CaAl2Si2-type BaCd2As2 (P-3m1) by DFT-HSE06 → calculated bandgap energy 0.87 eV; vs expt.: band gap 0.73 eV (powder, photoluminescence)
LuBiAl2O6 (#123), at 7.5 GPa by SCAN → calculated bandgap energy 3.23 eV
InAlPSb (Pmm2), on the lattice of InGaPSb by DFT-r2SCAN → calculated bandgap energy 0.63 eV
NaLi2CuTiSe4 (#111), -2% biaxial strain in the (001) plane by DFT-PBE → calculated bandgap energy 1.60 eV
magnesium antimonide (#164), -1% biaxial strain in the (10-10) plane by DFT-PBEsol → calculated bandgap energy 0.00 eV; vs expt.: unstrained Mg3Sb2 (P-3m1): band gap 0.8 eV
AlN (F-43m) by GW (G₀W₀@PBE) → calculated bandgap energy 4.62 eV; vs expt.: band gap 5.4 eV (zincblende, indirect)
HgZnSe2 (#160), +1% biaxial strain in the (0001) plane by SCAN (remark: doubtful: so small a gap may close between the k-points) → calculated bandgap energy 0.09 eV
hcp Cd (P63/mmc) by vdW-DF-cx → calculated bandgap energy 0.00 eV; vs expt.: band gap 0 eV (a metal, no gap)
w-BN (P63mc), -3% biaxial strain in the (10-10) plane, other dimensions held by HSE06@PBE → calculated bandgap energy 6.41 eV; vs expt.: unstrained BN (hexagonal, P63/mmc): band gap 5.96 eV (indirect)
HfZrTi2O8 (P2) by PBEsol+U → calculated bandgap energy 3.04 eV
ZrNbMo2Si4 (#47) by DFT-PBE → calculated bandgap energy 0.00 eV
Ge2As2Te5 (#164), +2.4% biaxial strain in the (0001) plane, other dimensions held by DFT-PBE → calculated bandgap energy 0.26 eV
NbTi3C2Si2 (#25), +1% biaxial strain in the (010) plane by DFT-PBE → calculated bandgap energy 0.00 eV
FeTeSe (#31) by DFT-HSE06 → calculated bandgap energy 1.38 eV
W2ZrN3 (#156) by rVV10+SOC → calculated bandgap energy 0.00 eV
Ge3SiO8 (#148) by DFT-PBEsol (remark: doubtful) → calculated bandgap energy 1.73 eV